DFT results

CuPtFe in Imm2, No. 44 | hybrid DFT (HSE06) | calculated energy gap 0.00 eV
GaVO$_{2}$ in R$\bar{3}$m, No. 166 | DFT (PBEsol) | calculated energy gap 0.00 eV
ZrSc$_{2}$N$_{3}$, (001)-oriented film, thickness ≈ 10 Å, indexed as {110} in the underlying cubic cell, Y substituted for the outermost Sc | hybrid DFT (HSE06) | calculated energy gap 0.00 eV
CuAuSi in F$\bar{4}$3m, No. 216, (110)-oriented surface, 8.1 Å thick | DFT (PBEsol) | calculated energy gap 0.00 eV
RuV$_{3}$Zr$_{2}$ in P6$_{3}$/mmc, No. 194, (10$\bar{1}$0)-oriented surface, 4.5 Å thick | hybrid DFT (HSE06) | calculated energy gap 0.00 eV
NiMg$_{2}$Si in P6$_{3}$/mmc, No. 194 | HISS | calculated energy gap 0.00 eV
ceria (CeO2) in Fm-3m, (110) surface, 9.5 Å film | DFT (PBEsol) | calculated energy gap 1.59 eV [measured: bulk CeO2 (fluorite, Fm-3m): band gap 3.2 eV (single crystal, UV-visible absorption)]
B1 YSb, (001)-oriented surface, 12.2 Å thick | r2SCAN+rVV10 | calculated energy gap 0.00 eV
In$_{2}$PdIrBa in P4/nmm, No. 129 | HSEsol+SOC | calculated energy gap 0.00 eV
AsSeCl in C2/m, sheet, 2 layers | HSE06+D3 | calculated energy gap 1.73 eV
Sr2CaMg3, (110) film, about 9 Å thick (on the ordered crystal's own axes), with Ba for the outermost Ca | HISS+SOC | calculated energy gap 0.00 eV
VCuK$_{2}$S$_{4}$ in Fddd, No. 70, (100)-oriented surface, 5.3 Å thick | hybrid DFT (HSE06) | calculated energy gap 1.12 eV